monoclinic Cu2 Sc8 V1 (space group C2/m) by DFT (PBEsol) => formation energy from the elements -0.04 eV atom⁻¹
monoclinic As1 Bi3 Sb2 Y6 (space group C2) by r2SCAN meta-GGA => V/N 29.8 Å^3/atom
cubic Nb15 Sn1 (space group Pm-3m) by SCAN (remark: doubtful: it includes the strain energy of another functional's geometry) => formation energy from the elements -0.05 eV atom⁻¹
orthorhombic Al2 Nb1 O8 V1 (space group Pmma), +1.2% biaxial strain in the (001) plane by r2SCAN meta-GGA (remark: doubtful) => conduction-band effective mass 4.12 mₑ
cubic Ni1 Ru1 Sc2 (space group Fm-3m) by r2SCAN meta-GGA => V/N 16.0 Å^3/atom
SnSi6C3Ge4 (space group R3m) by SCAN (remark: doubtful: it includes the strain energy of another functional's geometry) => formation energy from the elements 0.36 eV atom⁻¹
trigonal Cr1 I6 Na3 (space group P-31c) by DFT (PBEsol) => K<sub>0</sub> 14 GPa
rhombohedral Au1 Cl4 Li3 (space group R3m) by DFT (PBEsol) (remark: without LO-TO splitting) => highest phonon wavenumber at q = 0 (without LO–TO splitting) 417 cm⁻¹
C8H6Se2 (space group P21/c), at 1 GPa by B1WC => theoretical bandgap 3.28 eV
triclinic C<sub>6</sub>H<sub>3</sub>I<sub>2</sub>NSe<sub>3</sub> (space group P-1) by HSE06+D3(BJ) (remark: doubtful: it includes the strain energy of another functional's geometry) => formation energy from the elements 0.24 eV atom⁻¹
tetragonal Au1 Co1 Ni2 Pd4 (space group P4mm) by EAM (force field) => elastic tensor component C<sub>44</sub> 74.45 GPa, ν<sub>VRH</sub> 0.371, polycrystalline longitudinal sound velocity 4.428 km s⁻¹, aggregate shear-wave velocity V<sub>S</sub> 2.007 km s⁻¹, Debye temperature from elastic constants 280.5 K
hanawaltite (Hg<sub>7</sub>O<sub>3</sub>Cl<sub>2</sub>), +2% biaxial strain in the (001) plane, other dimensions held by HSE06 hybrid DFT (remark: without LO-TO splitting) => highest phonon wavenumber at q = 0 (without LO–TO splitting) 565 cm⁻¹
trigonal ordered In<sub>0.625</sub>Ga<sub>0.375</sub>Se<sub>0.875</sub>S<sub>0.125</sub> (space group P3m1), at 2 GPa by HSE06+D3 => (V − V<sub>0</sub>)/V<sub>0</sub> -6.775 %
orthorhombic Al5 Co4 Ru1 (space group Cmmm) by r2SCAN meta-GGA => formation energy from the elements -0.61 eV atom⁻¹
rhombohedral arsenic trichloride (space group R-3), at 2 GPa by N12 => theoretical minimum direct band gap 3.744 eV
MoReIrGe (space group F-43m) by DFT (PBEsol) => V/N 14.6 Å^3/atom
orthorhombic Pd2 V1 (space group Immm), -2% biaxial strain in the (010) plane by HSE06 hybrid DFT => theoretical bandgap 0.00 eV
tetragonal Ag5 Al2 (space group I4/mmm), at 7.5 GPa by r2SCAN+SOC => theoretical bandgap 0.00 eV
rhombohedral Cd1 In2 O6 Si1 (space group R3) by HSE06 hybrid DFT => theoretical bandgap 2.92 eV
monoclinic Hf1 S8 Sn1 V2 (space group P2/m), spins alternating (001) planes by SCAN+rVV10 => net magnetic moment μ 0.00 μB per atom
NO2 (space group P-1), at 3 GPa by HSE06+D3 => V/N 11.3 Å^3/atom; vs measured: NO2 (P21/c) at ambient pressure: volume 13.54 Å³/atom (228 K, diffraction)
rhombohedral Sn4 Ti6 Zr1 (space group R-3m), +2% biaxial strain in the (0001) plane, other dimensions held by PET-MAD-S 1.6 (machine-learned potential) => elastic strain energy 11.66 meV per atom, mean in-plane normal stress in the tension-positive convention 4.617 GPa
monoclinic Cl5 H1 Si2 (space group P2<sub>1</sub>/c) by rVV10 (remark: without LO-TO splitting) => highest phonon wavenumber at q = 0 (without LO–TO splitting) 2207 cm⁻¹
monoclinic Br6 Cu1 Ru1 (space group C2/m) by HSE06 hybrid DFT => highest spin moment of any atom 1.485 μ_B
tetragonal iron oxyfluoride (space group P4<sub>1</sub>2<sub>1</sub>2) by r2SCAN meta-GGA (remark: not the ground state) => net magnetic moment μ 1.67 μB per atom
orthorhombic O8 Sn2 Ta1 V1 (space group Immm) by HSE06 hybrid DFT => V/N 11.6 Å^3/atom
rhombohedral ordered Cd<sub>0.4</sub>Zn<sub>0.6</sub>S<sub>0.2</sub>Te<sub>0.8</sub> (space group R3m) by DFT (PBEsol) => elastic tensor component C<sub>44</sub> 16.62 GPa, ν<sub>VRH</sub> 0.332, polycrystalline longitudinal sound velocity 3.594 km s⁻¹, aggregate shear-wave velocity V<sub>S</sub> 1.801 km s⁻¹, Debye temperature from elastic constants 196.8 K
Ca2PdGa3Al4 (space group P-4m2) by HSE06 hybrid DFT => V/N 19.7 Å^3/atom
orthorhombic Ir3 O8 Ru1 (space group Immm), -3% biaxial strain in the (100) plane by r2SCAN meta-GGA => mean density of states in a window of roughly ±0.4 eV centred on E<sub>F</sub> 0.436 states/eV per atom, mean in-plane normal stress in the tension-positive convention -16.33 GPa
tetragonal ordered ZnSe<sub>0.2</sub>Te<sub>0.8</sub> (space group I-4m2) by HSE06 hybrid DFT => theoretical minimum direct band gap 2.031 eV, modulus of rigidity (Hill average) 25.01 GPa, Young's modulus (Voigt–Reuss–Hill average) 64.30 GPa, elastic tensor component C<sub>11</sub> 89.18 GPa, elastic tensor component C<sub>12</sub> 22.30 GPa, elastic tensor component C<sub>13</sub> 38.96 GPa
monoclinic Ru7 Sc1 Zr1 (space group Cm), on the lattice of ZrScFe7 by DFT (PBEsol) => mean density of states in a window of roughly ±0.2 eV centred on E<sub>F</sub> 1.054 states/eV per atom
rhombohedral In2 Mg1 Se6 Si1 (space group R-3) by DFT (PBEsol) => theoretical bandgap 0.00 eV